Crystal & Symmetry & Functional & Remark & Highest zone-center phonon [cm⁻¹] & observed \\
\hline
cubic F$_3$Y & Pm$\bar{3}$m & r2SCAN meta-GGA & without LO-TO splitting & 429 & F3Y (Pnma): highest zone-centre phonon 514 cm⁻¹ (295 K, polarized Raman) \\
PbHo2S4 & Pnma & r2SCAN meta-GGA & without LO-TO splitting & 336 & - \\
monoclinic MnO$_6$Si$_2$Zn & C2/c & r2SCAN+U & without LO-TO splitting & 1053 & - \\
monoclinic Cs$_2$IrNa$_2$O$_4$ & C2/m & r2SCAN meta-GGA & without LO-TO splitting & 718 & - \\
monoclinic AlAsGa$_2$Te$_3$ & Cm & r2SCAN+rVV10 & without LO-TO splitting & 367 & - \\
BaAlF6 & Fm-3m & r2SCAN meta-GGA & has imaginary modes; without LO-TO splitting & 581 & - \\
rhombohedral GeInTe$_3$ & R$\bar{3}$ & r2SCAN+rVV10 & without LO-TO splitting & 283 & - \\
η-carbide CMo$_4$Ni$_2$ & - & r2SCAN meta-GGA & without LO-TO splitting & 664 & - \\
monoclinic Ag$_2$F$_8$Sn & C2/m & r2SCAN meta-GGA & without LO-TO splitting & 583 & - \\
monoclinic NbO$_2$ & P2$_1$/c & PBEsol+U & without LO-TO splitting & 710 & - \\
BaYTe2F & P4/mmm & r2SCAN+rVV10 & without LO-TO splitting & 396 & - \\
delta-O$_3$W & - & r2SCAN meta-GGA & without LO-TO splitting & 1075 & - \\
monoclinic La$_2$MgNbO$_6$ & P2$_1$/c & r2SCAN meta-GGA & without LO-TO splitting & 687 & - \\
cubic BiNiZr & F$\bar{4}$3m & r2SCAN meta-GGA & without LO-TO splitting & 187 & - \\
C5H11KO8S & P21 & r2SCAN+rVV10 & without LO-TO splitting & 3628 & - \\
Zn(H2PO4)2·2H2O & P21/c & r2SCAN+rVV10 & without LO-TO splitting & 3380 & - \\
Ag(NO3)2 & C2/c & r2SCAN+rVV10 & has imaginary modes; without LO-TO splitting & 1549 & - \\
monoclinic CrO$_3$ & P2$_1$/c & r2SCAN+rVV10 & without LO-TO splitting & 1099 & - \\
Cu2CdSnTe4 & I-42m & r2SCAN+rVV10 & without LO-TO splitting & 191 & highest zone-centre phonon 196 cm⁻¹ (powder, Raman) \\
tetragonal BiMnNa & P4/nmm & r2SCAN+rVV10 & without LO-TO splitting & 198 & - \\
Cu2HgSnSeS3 & Cm & r2SCAN meta-GGA & without LO-TO splitting & 332 & - \\
tetragonal Cu$_2$HgO$_4$ & I4$_1$/amd & r2SCAN meta-GGA & without LO-TO splitting & 649 & - \\
C5H8BF3N2 & P21/m & r2SCAN+rVV10 & has imaginary modes; without LO-TO splitting & 3295 & - \\
orthorhombic AsCs$_3$O$_4$ & Pnma & r2SCAN meta-GGA & without LO-TO splitting & 798 & - \\
triclinic F$_6$In$_2$Mn & P$\bar{1}$ & r2SCAN+U & without LO-TO splitting & 475 & - \\
orthorhombic Ba$_2$Fe$_4$Nd$_2$O$_{11}$ & Cmmm & r2SCAN+U & without LO-TO splitting & 716 & - \\
tetragonal MnO$_6$SnTi & P4$_2$nm & r2SCAN+U & without LO-TO splitting & 787 & - \\
tetragonal KNaNdO$_5$Ta & P4/nmm & r2SCAN meta-GGA & without LO-TO splitting & 823 & - \\
pyrite-type N$_2$Si & - & r2SCAN meta-GGA & without LO-TO splitting & 1019 & - \\
orthorhombic H$_9$InN$_2$O$_8$P$_2$ & Fdd2 & r2SCAN meta-GGA & has imaginary modes; without LO-TO splitting & 3343 & - \\
triclinic C$_4$H$_{12}$Cu$_3$Mo$_2$N$_2$O$_{10}$ & P$\bar{1}$ & r2SCAN+U+rVV10 & without LO-TO splitting & 3561 & - \\
tetragonal Au$_2$Y & I4/mmm & r2SCAN meta-GGA & without LO-TO splitting & 166 & - \\